{"compound": "ferruccite (sodium tetrafluoroborate)", "space_group": "Cmcm", "method": "LDA", "volume [Å³/atom]": 10.6, "expt.": "volume = 12.11 Å³/atom (diffraction)"}